Computed values

Compound; Symmetry; System; Method; Remark; Result; experimental value
Al2PAs; R3m; +3% uniaxial strain along [0001], other dimensions held; PBEsol; -; "average nearest-neighbor distance ⟨d_NN⟩ 2.423 angstrom; shortest As–neighbor distance in the first coordination shell 2.451 angstrom; longest As bond length in the first coordination shell 2.505 angstrom"; -
In4Al2As3Sb3; P3m1; -; LAK; -; calculated smallest direct gap 0.231 eV; -
Ge2SiN4; Pm; uniaxially strained by +2% along [010]; PET-OMAD-S (machine-learned potential); -; "elastic strain energy 5.332 meV per atom; uniaxial normal stress (compression negative) 7.325 GPa"; -
ordered Sn0.25Ge0.75O2; R-3; -; PBEsol; -; calculated smallest direct gap 1.193 eV; -
HfVO4; P-4m2; -; MACE-MPA-0 (machine-learned potential); without LO-TO splitting; highest-frequency Γ mode without LO–TO splitting 638 cm⁻¹; -
gray selenium (Se); -; -; r2SCAN+D3(BJ); -; average volume per atom 26.7 Å3/atom; volume 27.10 Å³/atom (diffraction)
B1 vanadium carbide; -; -; SCAN; -; average volume per atom 8.9 Å3/atom; volume 9.14 Å³/atom (diffraction)
SbVSe4; P6_3/mmc; -; PBE+D3(BJ); -; average volume per atom 22.1 Å3/atom; -
NiRu; P4/mmm; -; PBE; -; average volume per atom 12.4 Å3/atom; -
cubic lead hafnate; -; -; PBEsol; -; average volume per atom 14.0 Å3/atom; PbHfO3 (Pbam): volume 13.97 Å³/atom (diffraction)
thortveitite-type magnesium pyroarsenate; -; -; PBEsol; -; calculated smallest direct gap 3.188 eV; -
SnGe4STe4; R3m; ε_biax = +2.4% in the (0001) plane, all other strains zero; rev-vdW-DF2; -; "average nearest-neighbor distance ⟨d_NN⟩ 2.861 angstrom; shortest Te–neighbor distance in the first coordination shell 2.879 angstrom; longest Te bond length in the first coordination shell 3.273 angstrom"; -